Simulation summary

Task: estimate the PBE result for YAlO3 (11-20) (R-3c, rhombohedral) (5.3 Å thick film).
Answer: ionization potential 6.23 eV

Q: What does PBE give for the (010) surface of strontianite (SrCO3) (Pnma) (10.3 Å film)?
A: The ionization potential is 5.98 eV.

Q: What does PET-OMAD-S+D3(BJ) (machine-learned potential) give for MgCdTe2 (110) (I-42d, tetragonal) (11.4 Å thick film)?
A: The surface energy is 0.51 J/m2.

Task: estimate the LAK result for Ru2GaP (P21, monoclinic) (remark: doubtful: the gap is so narrow that the bands may be crossed or inverted).
Answer: theoretical smallest direct gap 0.274 eV

Task: estimate the PBE result for Hg substituting for Al in AlGaH6 (Imma) (1 in 4).
Answer: theoretical widest gap near the Fermi level 0.581 eV and theoretical gap between filled and empty levels 0.000 eV

Q: What does r2SCAN give for the point defect C_N (6-fold site) in LaTaN2O (Fmmm, orthorhombic) (1/12 substitution) (remark: doubtful: it includes the strain energy of another functional's geometry)?
A: The substitution energy is 3.66 eV.

Task: estimate the PBE result for trigonal Te (P3221).
Answer: theoretical smallest direct gap 0.222 eV
As measured, Te (P3221) has a band gap of 0.32 eV (hexagonal, electrical conductivity).

Task: estimate the rev-vdW-DF2 result for the neutral point defect V_Te in Hf2S2SeTe (Pm, monoclinic) (vs. pure elements, 24 atoms/cell).
Answer: formation energy 2.39 eV

Q: What does r2SCAN give for Mg4ZnO5 (100) (C2/m, monoclinic) (4.3 Å thick film)?
A: The ionization potential is 4.46 eV.

Q: What does LDA give for an isolated sheet of Sn2S3Se (Cm, monoclinic) (2L) (remark: doubtful)?
A: The ionization potential is 6.34 eV.

Task: estimate the HSE06 result for a sheet of Sn2Pt2Se3S5.
Answer: theoretical band gap 1.69 eV

Task: estimate the PET-OMat-S (machine-learned potential) result for In2Sb2Se3Te3 (Imm2, orthorhombic).
Answer: formation energy -0.17 eV/atom

Task: estimate the PBEsol result for C substituting for N (site 2 of 2) in YSc2N3 (C2/m) (1 in 15) (remark: doubtful).
Answer: net spin moment of the cell 0.099 μB and largest spin moment on one atom 0.021 μB

Q: What does r2SCAN give for GeSb2Te4 (R-3m, rhombohedral) (remark: doubtful: the average over energy may be far from the value at the Fermi level itself, and can even change the other way)?
A: The density of states within about 0.4 eV of the Fermi level is 0.451 states/eV per atom.

Q: What does r2SCAN+D4 give for an isolated sheet of CdCl2-type CdBr2 (3L)?
A: The ionization potential is 7.59 eV.

Task: estimate the TPSS result for the point defect Sn_As in K2AgAs (Cmcm, orthorhombic) (doped with 12.5% tin).
Answer: net spin moment of the cell 1 μB and largest spin moment on one atom 0.337 μB

Task: estimate the r2SCAN result for MgHgZn2O4 (11-20) (P3m1, trigonal) (8.4 Å thick film).
Answer: theoretical smallest direct gap 1.019 eV

Q: What does PBEsol+D3 give for Ga4AlSb5 (100) (Imm2, orthorhombic) (4.3 Å thick film) (remark: doubtful: it includes the strain energy of another functional's geometry)?
A: The surface energy is 0.62 J/m2.

Task: estimate the LDA result for the point defect Zn_Ga (next to 2 As and 2 P) in Ga4P3As (P-4m2, tetragonal) (1/16 substitution).
Answer: substitution energy 0.73 eV

Task: estimate the PBE result for TaW5N6 (P3m1).
Answer: density of states within about 0.4 eV of the Fermi level 0.690 states/eV per atom

Task: estimate the PBE result for Na3BiO4 (I-42m, tetragonal).
Answer: volume 17.6 Å³/atom
Measurements on Na3BiO4 (P2/c) find a volume of 13.08 Å³/atom (diffraction).

Task: estimate the PBE result for LaCuOSe (P4/nmm, tetragonal).
Answer: lattice constant a 4.074 Å and lattice constant c 8.855 Å
When it is measured, a = 4.067, c = 8.797 Å (powder, X-ray diffraction).

Q: What does HSE06 give for the neutral point defect V_Si (6-fold site) in SnSi3O8 (Immm, orthorhombic) (supercell size: 36 atoms)?
A: The theoretical widest gap near the Fermi level is 3.222 eV, the theoretical gap between filled and empty levels is 0.000 eV, the net spin moment of the cell is 4 μB and the largest spin moment on one atom is 0.576 μB.

Task: estimate the SevenNet-0 (machine-learned potential) result for Sc7InN8 (C2/m, monoclinic).
Answer: shear modulus (Hill average) 99.29 GPa and Young's modulus (Hill average) 253.5 GPa